Computed values

Formula  Symmetry  Theory  Compression modulus [GPa]  experiment
Cu₂AgAu₃  P4/mmm, no. 123  EAM (force field)  131  -
Al₄AuPdY₂  Amm2, no. 38  PET-MAD-S 1.6 (machine-learned potential)  91  -
AuHf  Pmma, no. 51  r2SCAN  138  -
SrBaGe₄Sb₄  P2/m, no. 10  PBEsol  46  -
HgBa₂P₂  Cmc2₁, no. 36  MACE-MPA-0 (machine-learned potential)  39  -
Mg4PbSe5  Imm2  MACE-MPA-0 (machine-learned potential)  40  -
scheelite-type barium tungsten oxide  I4₁/a, no. 88  PET-OMat-S (machine-learned potential)  54  bulk modulus 52 GPa (scheelite, 300 K, powder x-ray diffraction under pressure)
Hg₂CdPbSe₄  I4̄2m, no. 121  PBEsol  46  -
tetragonal AGS  -  SevenNet-l3i5+D3(BJ) (machine-learned potential)  67  bulk modulus 60 GPa (give or take 8, by high-pressure x-ray diffraction)
CaSrCsO₆I  R3, no. 146  PBEsol  70  -
La₅Si₂O₁₂  C2/m, no. 12  PBEsol  147  -
Ni₃RhSi₂  Pmc2₁, no. 26  PBEsol  229  -